First-principles data

FeNi2As2O9 (P1) by PBE+U → ΔEf -1.43 eV atom⁻¹
tetragonal lithium tetrathiophosphate (Li3PS4) (No. 121), -2% strain applied along the [110] axis by DFT (PBEsol) (remark: doubtful) → harmonic average of the effective mass of holes over crystal directions 1.394 m_0
CaCeCuO4 (Aem2) by DFT (PBEsol) → computed bandgap 0.00 eV
rhombohedral magnesium tin nitride (MgSnN2) (No. 160), (11-20) plane strained biaxially by +3% by HSEsol → computed bandgap 0.36 eV; vs experiment: unstrained MgSnN2 (alloy, Fm-3m): band gap 2.3 eV
tetragonal Mn6RuPtN2 (No. 123) by DFT (PBE) (remark: doubtful) → total magnetic moment per atom 1.21 μB per atom
triclinic LaB2O4Cl (No. 2), at p = 4 GPa by DFT (PBEsol) (remark: doubtful) → harmonic average of the effective mass of holes over crystal directions 1.941 m_0
orthorhombic RhP4 (No. 71) by PBE+D3(BJ) → density of states N(E) averaged over approximately EF ± 0.2 eV 0.325 states/eV per atom
SrPbAsBr (Pmm2), at 1.5 GPa by PBE+D3 (remark: doubtful: it relaxed to a cell whose proportions differ from the given one's by over 8%) → harmonic average of the effective mass of holes over crystal directions 0.798 m_0